When Ba2CoNbO6 (Fm-3m, no. 225) is calculated with PBEsol, the volume per atom is 12.3 Å³/atom.

We ran r2SCAN on ScInGa2N4 (P4/mmm, no. 123) and found that its volume per atom is 10.9 Å³/atom.

We ran PBEsol on rosiaite-type NiSb2O6 (P-31m, no. 162) (at 4.5 GPa) and found that its volume per atom is 11.0 Å³/atom.

When Mg2Y3 (P4/mmm) (at 1.5 GPa) is calculated with r2SCAN, the volume per atom is 28.0 Å³/atom.

When GdCoPbSi2 (Aem2, no. 39) (at 2.5 GPa) is calculated with PBEsol, the volume per atom is 18.1 Å³/atom.

We ran GFN1-xTB (tight binding) on Ga2SiO5 (Pnma, no. 62) (at 3 GPa) and found that its volume per atom is 11.8 Å³/atom.

We ran SCAN on Ti6Tl2O (Fm-3m, no. 225) and found that its volume per atom is 16.0 Å³/atom.

When BaLa2Ir (R-3m, no. 166) (-1% biaxial strain in the (0001) plane) is calculated with PET-OMat-S (machine-learned potential), the volume per atom is 40.6 Å³/atom.

When C5H5Cl3Ti (P2_1/m, no. 11) (at 1.5 GPa) is calculated with r2SCAN+D3(BJ), the volume per atom is 12.8 Å³/atom. When C5H5Cl3Ti (P21/m) at ambient pressure is measured, the volume is 14.71 Å³/atom (296 K, diffraction).

We ran LDA on MgCdO2 (P4/nmm) and found that its volume per atom is 11.1 Å³/atom.

When ordered Cd0.8Mg0.2Se (I-4, no. 82) is calculated with PBEsol, the volume per atom is 27.8 Å³/atom.

We ran HSE06 on Cs4Au2AsP (Amm2, no. 38) and found that its volume per atom is 36.7 Å³/atom.

When Ti2TaMoC3 (P1, no. 1) is calculated with PET-MAD-S 1.6 (machine-learned potential), the volume per atom is 11.8 Å³/atom.

When YSi3 (Cmcm, no. 63) (at 2 GPa) is calculated with r2SCAN+SOC, the volume per atom is 18.6 Å³/atom.

We ran HSE06 on Ag7Pb3 (C2/m, no. 12) (at 5 GPa) and found that its volume per atom is 19.8 Å³/atom.

When Li7TaO6 (R3) (-0.5% biaxial strain in the (10-10) plane) is calculated with PBEsol, the volume per atom is 9.1 Å³/atom.